DFT results

We ran HSE on Cd<sub>4</sub>ZnS<sub>4</sub>Te [R3m] and found that its theoretical smallest direct gap is 0.562 eV. We ran SCAN+rVV10 on the (010) face of ScIn<sub>2</sub>N<sub>3</sub> [Immm] (slab thickness = 9.3 Å) and found that its theoretical smallest direct gap is 0.976 eV. We ran PBEsol+D3 on the (100) face of Cd<sub>5</sub>SeTe<sub>4</sub> [I-4m2] (slab thickness = 4.5 Å) and found that its theoretical smallest direct gap is 1.954 eV. In experiments on bulk Cd5SeTe4 (alloy, F-43m), the band gap is 1.43 eV (photoluminescence). When the (110) face of MgCu<sub>2</sub>SnSe<sub>4</sub> [Pmn2<sub>1</sub>] (slab thickness = 10.6 Å) is calculated with r²SCAN, the theoretical smallest direct gap is 0.890 eV. We ran HISS on the (100) face of Na<sub>2</sub>PtSe<sub>2</sub> [Cmc2<sub>1</sub>] (slab thickness = 3.7 Å) and found that its theoretical smallest direct gap is 2.121 eV. We ran GGA-PBEsol on the (11-20) face of Cd<sub>4</sub>S<sub>3</sub>Te [R3m] (slab thickness = 6.3 Å) and found that its theoretical smallest direct gap is 1.590 eV. We ran mBEEF on the (010) surface of AuAsTe [Pnma] (9.0 Å film) (remark: doubtful: the gap is so narrow that the bands may be crossed or inverted) and found that its theoretical smallest direct gap is 0.109 eV. When Bi<sub>2</sub>Te<sub>3</sub> [Pnma] is calculated with r2SCAN+rVV10, the theoretical smallest direct gap is 0.793 eV. Measurements on Bi2Te3 (R-3m) find a smallest direct gap of 0.18 eV. When the (010) surface of Ga2SeTe2 [Cc] (10.5 Å film) is calculated with GGA-PBEsol, the theoretical smallest direct gap is 0.839 eV. Measurements on bulk Ga2SeTe2 (defect zincblende, vacancies without long-range order, F-43m) find a band gap of 1.27 eV (optical transmission and reflectance). We ran HSE on the (110) face of GeSi<sub>3</sub> [I-42d] (7.8-Å-thick slab passivated with hydrogen) and found that its theoretical smallest direct gap is 1.819 eV. We ran HISS+SOC on the (11-20) face of SrBeSbH [P3m1] (slab thickness = 4.2 Å) and found that its theoretical smallest direct gap is 2.431 eV. When the (010) face of Ga<sub>3</sub>AlN<sub>2</sub>As<sub>2</sub> [Cm] (slab thickness = 5.3 Å) is calculated with HISS+SOC, the theoretical smallest direct gap is 1.964 eV.